ZrGeTe4 [Cmc21], (110) surface, 3.8 Å film
functional: DFT-PBE
ionization energy: 5.02 eV

LiZnPS4 [I-4], neutral Li interstitial, 35-atom cell, from the pure elements
functional: PW91
remark: doubtful: it includes the strain energy of another functional's geometry
E_f: -0.19 eV

ordered Al₀.₅Ga₀.₅P [Cm, #8]
functional: WC
cell volume per atom: 20.6 Å^3/atom

Nb₂Mn [P3̄m1, #164]
functional: DFT-PBE
cell volume per atom: 15.6 Å^3/atom

ordered Ga₀.₅Al₀.₅P₀.₇₅As₀.₂₅ (010) [Cm, #8], 9.8 Å thick film
functional: DFT (r2SCAN)
electron affinity: 4.40 eV

MgAg₂ (001) [Immm, #71], 8.8 Å thick film
functional: EAM (force field)
surface energy per unit area: 1.12 J/m2

ordered Ge₀.₅Si₀.₅C [P3m1, #156], neutral C vacancy (next to 1 Ge and 3 Si), in-plane strain: -1% biaxial, plane: (0001), cell size: 32 atoms, μ_i = μ_i(pure element)
functional: DFT-PBEsol
E_f: 3.54 eV

ordered GeTe₀.₇₅Se₀.₂₅, 2D sheet
functional: hybrid DFT (HSE06)
remark: doubtful: it includes the strain energy of another functional's geometry
E_mix (reference: GeSe and GeTe sheets of the same type): 4.177 meV atom⁻¹

MgCoF₄ (010) [Cmmm, #65], 6.6 Å thick film
functional: CHGNet 0.3.0 (machine-learned potential)
surface energy per unit area: 0.41 J/m2

TaWMo₂Se₈ [Pmm2, #25], neutral Ta on the Mo site (site 2 of 2), simulation box of 24 atoms
functional: optB88-vdW
remark: doubtful
DOS within ~0.4 eV of E_F: 0.404 states/eV per atom

ZrSnS₄ [P2/m, #10], 2D sheet, 1L
functional: PBE+D2
remark: doubtful: it includes the strain energy of another functional's geometry
enthalpy of formation: -0.90 eV/atom

copper monoxide (101) [P4₂/mmc, #131], 7.7 Å thick film
functional: DFT-PBEsol
E_vac − E_F: 5.55 eV
observed: CuO (tenorite, C2/c): work function = 5.3 eV

wurtzite magnesium monoxide, neutral Li interstitial, simulation box of 48 atoms
functional: DFT (r2SCAN)
largest host-atom relaxation distance: 0.216 Å

ordered Na₂Zn₀.₅Cd₀.₅S₂ (001) [I222, #23], 16.3 Å thick film
functional: DFT-PBEsol
ionization energy: 4.85 eV

TiWCN (112̄0) [P3m1, #156], 7.2 Å thick film
functional: DFT-PBEsol
DOS within ~0.2 eV of E_F: 0.551 states/eV per atom

Bi₅SbSe₉, 2D sheet
functional: hybrid DFT (HSE06)
remark: doubtful
electron affinity: 4.86 eV

La₃Pd₂ [R3̄, #148]
functional: DFT (r2SCAN)
cell volume per atom: 28.2 Å^3/atom

platinum(IV) selenide, 2D sheet
functional: DFT (r2SCAN)
ionization energy: 6.03 eV

ordered Sn₀.₂₅Si₀.₂₅Ge₀.₅O₂ [Immm, #71]
functional: PBE+D3(BJ)
electron effective mass: 0.25 m0

In2CTe [R3m], (11-20) surface, 5.9 Å film
functional: PET-OMat-S (machine-learned potential)
surface energy per unit area: 0.47 J/m2

delafossite silver aluminium oxide [R3̄m, #166]
functional: DFT-PBE
cell volume per atom: 11.4 Å^3/atom
observed: AgAlO2 (P63/mmc): volume = 11.09 Å³/atom (diffraction)

RhSb2Se8 [P-1]
functional: DFT-PBEsol
theoretical energy band gap: 0.00 eV

In2Al2AsSb3 [Pm], neutral Al-on-In antisite (site 4 of 4), 32-atom cell, from the pure elements
functional: PBE+D3(BJ)
remark: doubtful: it includes the strain energy of another functional's geometry
E_f: -0.17 eV

TaVO4 [Cmmm], (100) surface, 6.6 Å film
functional: vdW-DF
remark: doubtful: it includes the strain energy of another functional's geometry
surface energy per unit area: 0.92 J/m2